{"formula": "antimony", "sg": "Im-3m", "xc": "DFT (r2SCAN)", "average volume per atom [Å³/atom]": 26.9, "experiment": "Sb (R-3m): volume 30.20 Å³/atom (diffraction)"}
{"formula": "ScSn3Ge4", "sg": "Pm-3m", "xc": "DFT-LDA", "remark": "doubtful", "DOS near E_F (about ±0.2 eV) [states/eV per atom]": 0.595}
{"formula": "TiAlNb5Ru7", "sg": "Amm2", "case": "uniaxially strained by +1% along [010]", "xc": "DFT (PBE)", "average volume per atom [Å³/atom]": 15.5}
{"formula": "gallium(II) sulfide", "case": "nanosheet, fixed GaSe cell", "xc": "HSE06@PBE", "VBM depth below vacuum [eV]": 6.49}
{"formula": "In2ZnSnO4", "sg": "P-3m1", "xc": "DFT (PBEsol)", "average volume per atom [Å³/atom]": 15.9}
{"formula": "cubic zinc sulphide", "xc": "hybrid DFT (HSE06)", "calculated bandgap energy [eV]": 3.47, "experiment": "band gap 3.67 eV (sphalerite)"}
{"formula": "Lu2InGaO6", "sg": "P-3m1", "xc": "MACE-MPA-0+D3(BJ) (machine-learned potential)", "E_f [eV per atom]": -2.66}
{"formula": "InFe3O6", "sg": "R3", "xc": "DFT-LDA", "magnetic moment per atom [μB per atom]": 0.50}
{"formula": "Cd3Pb3Se2Te4", "sg": "P3m1", "xc": "DFT (PBE)", "effective mass of electrons [m0]": 0.34}
{"formula": "Ag2NiSn", "sg": "Pm", "case": "under biaxial strain of +3.6% in the (001) plane, other dimensions fixed", "xc": "DFT (PBE)", "DOS near E_F (about ±0.2 eV) [states/eV per atom]": 0.423, "energy relative to the unstrained structure [meV per atom]": 22.42, "direction-averaged in-plane stress σ_ip (positive for tension) [GPa]": 5.174}
{"formula": "zincblende indium(III) phosphide", "sg": "F-43m", "case": "under biaxial strain of +2% in the (001) plane, other dimensions fixed", "xc": "GFN1-xTB (tight binding)", "energy relative to the unstrained structure [meV per atom]": 9.235, "direction-averaged in-plane stress σ_ip (positive for tension) [GPa]": 2.650}
{"formula": "Ru5Cu2Al3", "sg": "P2/m", "case": "at 10 gigapascals", "xc": "DFT (PBEsol)", "DOS near E_F (about ±0.2 eV) [states/eV per atom]": 0.980}
{"formula": "Ti4CdAlC2", "sg": "P-6m2", "xc": "MACE-MPA-0 (machine-learned potential)", "shear modulus (VRH average) [GPa]": 70.83, "aggregate Young's modulus Y (VRH) [GPa]": 178.4, "C11 [GPa]": 239.9, "C12 [GPa]": 94.35, "C13 [GPa]": 61.60, "C33 [GPa]": 205.7}
{"formula": "cubic sodium niobium oxide", "xc": "SevenNet-0 (machine-learned potential)", "average volume per atom [Å³/atom]": 12.9, "experiment": "volume 12.24 Å³/atom (diffraction)"}
{"formula": "anatase-type stannic oxide", "sg": "I41/amd", "xc": "HSE06@PBE", "calculated bandgap energy [eV]": 3.25, "experiment": "SnO2 (P42/mnm): band gap 3.5 eV (n-type electrode)"}
{"formula": "LuTbFe4", "sg": "F-43m", "xc": "PET-OMat-S (machine-learned potential)", "E_f [eV per atom]": -0.11}